Calculated properties

[r²SCAN] IrMgLaO6 (P312): shortest Ir–O bond length = 1.89 Å, shortest Mg–O bond length = 2.06 Å, shortest La–O bond length = 2.43 Å
[r2SCAN+rVV10] Bi12Pt4Ca (Im-3): mean Bader charge on calcium atoms = 1.40 e, mean Bader charge on platinum atoms = -0.89 e, mean Bader charge on bismuth atoms = 0.18 e
[r2SCAN+U] PaCr2ZnO8 (F222): Curie point = 37 K, magnetic transition temperature from mean-field theory (MFT) = 52 K, Curie-Weiss temperature θ_CW = 28 K, bandwidth of the spin-wave dispersion = 47 meV, quadratic spin-wave dispersion coefficient = 53 meV Å², exchange stiffness coefficient = 0.42 pJ/m
[r2SCAN+rVV10] C34H22S4 (C2/m): conduction-band effective mass along c = 1.3 m_0, conduction-band effective mass along b = 8.8 m_0, electron effective mass perpendicular to the bc plane = 36 m_0
[r2SCAN+rVV10] C12H8CoN4O2 (P21/c): occupation n_3d per Co atom = 7.3, occupied Co 3d band centre relative to the VBM = -1.84 eV, occupation n_2p per C atom = 2.4, occupied C 2p band centre relative to the VBM = -6.01 eV, occupation n_2p per O atom = 4.7, occupied O 2p band centre relative to the VBM = -4.68 eV
[r²SCAN] InPd8Ge2 (C2/m): average imaginary part of the interband relative permittivity (800–2500 nm) = 39
[r²SCAN] Zn2PtSr6 (P21/c): total m_s (with SOC) = 0.19 μB per formula unit
[r2SCAN+rVV10] Sb2Se (P2/m), 121Sb nuclear gamma resonance (NGR) spectrum: mean isomer shift δ with respect to InSb = -3.75 mm/s
[r²SCAN] FeZr5Sb3 (P63/mcm): maximum integrated spin magnetization within an atomic sphere = 2.42 μ_B, energy of the lowest competing magnetic order relative to the lowest altermagnetic order = -36 meV per magnetic atom
[r2SCAN+rVV10] Y2TeSe (P63/mmc): bare intraband plasma frequency ħω_p = 2.46 eV, smallest principal Drude plasma energy ħω_p = 1.80 eV, lowest-energy plasmon = 15.85 eV, negative of the ratio of the real to the imaginary part of the permittivity at 633 nm = 0.47, solar absorptance α_s (opaque) = 47 %, T_vis of a 10 nm film = 46 %
[r²SCAN] Fe2RhO (P3m1): B = 144 GPa
[r²SCAN] SrAg(SeO3)2 (C2/c): maximum integrated spin magnetization within an atomic sphere = 0.44 μ_B, energy of the lowest competing magnetic order relative to the lowest altermagnetic order = -13 meV per magnetic atom
[r²SCAN] Hf4SnC2Bi (P-6m2): mean atomic volume = 17.8 Å^3/atom
[r²SCAN] NbNi3Al2 (P4/mmm): interband part of Im ε(ω) at a photon energy of 0.5 eV = 37, interband part of Im ε(ω) at a photon energy of 0.75 eV = 21, interband part of Im ε(ω) at a photon energy of 1 eV = 17, interband part of Im ε(ω) at a photon energy of 1.25 eV = 16, interband part of Im ε(ω) at a photon energy of 1.5 eV = 14, interband part of Im ε(ω) at a photon energy of 2 eV = 9.6
[r²SCAN] Al2CuIr2CoTi2 (P-4m2): bulk modulus = 200 GPa
[r2SCAN+U shifted to the HSE06 gap] UO2 (Fm-3m): long-wavelength refractive index = 2.24, high-frequency dielectric constant = 5.03, 589 nm refractive index = 2.36, direct optical absorption onset E_onset at 1 μm⁻¹ = 2.47 eV, theoretical energy difference ΔE (absorption onset minus band gap) = 0.00 eV, direct optical absorption onset E_onset at 10 μm⁻¹ = 3.17 eV; vs experiment: refractive index 2.35 (fluorite), electronic permittivity 5.1 (optical reflectivity)